Simulation summary

[r²SCAN+rVV10] Be₁₁SiB₂C₄ (P4̄m2, No. 115): D_calc = 2.48 g/cm3, energy relative to competing phases = 47 meV/atom, atomisation energy per atom = 5.23 eV/atom
[DFT (r2SCAN)] rubidium cobalt manganese oxide Rb₂CoMnO₄ (I4̄, No. 82): maximum local magnetic moment = 2.87 μB, Js = 0.00 T, absolute value of the spin polarization at EF = 100 %, min(E_non-FM) − EFM = -297 meV per magnetic atom
[DFT (r2SCAN)] intermetallic Pd₃PtPb₂Bi₂ (Cm, No. 8): D_calc = 13.17 g/cm3, energy relative to competing phases = 35 meV/atom, atomisation energy per atom = 3.79 eV/atom, DOS at the Fermi level = 0.32 per eV per atom
[DFT (r2SCAN)] hexagonal Al₄SiC₄: cell volume per atom = 11 Å3/atom; vs experiment: volume = 11.20 Å³/atom (298 K, diffraction)
[DD-r²SCANH with spin-orbit coupling] potassium tetrabromopalladate(II) (P4/mmm, No. 123): computed band gap = 4.0 eV; vs experiment: optical gap = 1.82 eV (single crystal, 8 K, optical absorption)
[DFT (PBE)] vacancy-ordered double perovskite cesium hexachloromolybdate(IV): cell volume per atom = 33 Å3/atom; vs experiment: volume = 29.58 Å³/atom (293 K, diffraction)
[DFT (HSE06)] cobalt chromium fluoride CoCrF₆ (P2₁/c, No. 14), start: HSE06: Eg (HSE06 starting point for G₀W₀) = 2.67 eV
[hybrid DFT (HSE06)] lithium lutetium oxide LiLuO₂ (P3m1, No. 156): net magnetic moment μ = 0.0 μB/atom
[DFT (r2SCAN)] SnRu₂Fe₂Ti₂Sb (R3̄m, No. 166): formation enthalpy = -0.3 eV/atom
[DFT (r2SCAN)] intermetallic YPt₂ (Cmcm, No. 63), no spin: D_calc = 13.79 g/cm3, atomisation energy per atom = 6.38 eV/atom, DOS at the Fermi level = 0.39 per eV per atom
[DD-RSH-CAM with spin-orbit coupling] thallium lutetium selenide TlLuSe₂ (R3̄m, No. 166): computed band gap = 1.5 eV
[DFT (r2SCAN)] vanadium molybdenum carbide VMo₂C₂ (Cmcm, No. 63): D_calc = 8.22 g/cm3, atomisation energy per atom = 6.46 eV/atom, DOS at the Fermi level = 0.51 per eV per atom
[DFT (r2SCAN)] intermetallic HfMn₃Rh₃Pd (R3̄m, No. 166): computed band gap = 0.0 eV
[DFT (PBE)] rubidium bismuth oxide Rb₃BiO₄ (P4̄2₁c, No. 114): cell volume per atom = 24 Å3/atom
[DFT (PBE)] Pb2InBr5 (I4/mcm): formation enthalpy = -0.9 eV/atom
[r²SCAN+U] CoCr4O10 (P42/mnm): modulus of rigidity = 115 GPa, Young's modulus = 297 GPa
[DFT (PBE)] beta-lithium iron phosphate: formation enthalpy = -1.9 eV/atom; vs experiment: LiFePO4 (triphylite, Pnma): formation enthalpy = -1616 kJ/mol, or -2.393 eV/atom (298 K)
[PBE0] lithium difluorophosphate (Cc, No. 9): formation enthalpy = -2.6 eV/atom
[DFT (r2SCAN)] K2NiSb2 (Cmcm): D_calc = 4.04 g/cm3, energy relative to competing phases = 27 meV/atom, atomisation energy per atom = 2.73 eV/atom
[DFT (r2SCAN)] Cr₂ZnO₂Cl₄ (Cm, No. 8): cell volume per atom = 20 Å3/atom
[DFT (PBE)] scandium titanium aluminum silicide ScTiAl₄Si₂ (P4̄m2, No. 115), no spin: formation enthalpy = -0.4 eV/atom
[r²SCAN+U+rVV10] CsCr2Cl4F3 (I41/amd): formation enthalpy = -2.2 eV/atom
[r²SCAN+rVV10] Mg3SbN (Pm-3m): modulus of rigidity = 70 GPa, Young's modulus = 166 GPa
[r²SCAN+rVV10] ordered ThBr₀.₅Cl₃.₅ (Imm2, No. 44): formation enthalpy = -2.2 eV/atom
[DFT (PBE)] chromium nitride Cr₃N₂ (I4/mmm, No. 139): maximum local magnetic moment = 1.52 μB, Js = 0.00 T, absolute value of the spin polarization at EF = 0.0 %
[DFT (PBE)] TiPt (Cmcm): cell volume per atom = 16 Å3/atom; vs experiment: TiPt (Pm-3m): volume = 16.26 Å³/atom (diffraction)
[DFT (PBE)] Tl₂TeCl₆ (P2₁/c, No. 14): D_calc = 4.07 g/cm3, energy relative to competing phases = -40 meV/atom, atomisation energy per atom = 2.54 eV/atom
[DFT (r2SCAN)] intermetallic Y₂Fe₉Al₈ (R3̄m, No. 166): D_calc = 5.37 g/cm3, energy relative to competing phases = 10 meV/atom, atomisation energy per atom = 4.47 eV/atom, DOS at the Fermi level = 0.38 per eV per atom
[DFT (r2SCAN)] Sr2Cu2O5 (Aem2): net magnetic moment μ = 0.0 μB/atom
[DD-r²SCANH with spin-orbit coupling] PbLiOBr (Pnma, No. 62): bandgap difference (lowest direct − fundamental, DD-r2SCANH) = 0.00 eV
[DFT (r2SCAN)] potassium palladium iodide KPdI₃ (P2/m, No. 10): computed minimum direct energy gap = 1.14 eV
[r²SCAN+rVV10] magnesium aluminum telluride MgAl₂Te₄ (P4̄2m, No. 111): net magnetic moment μ = 0.0 μB/atom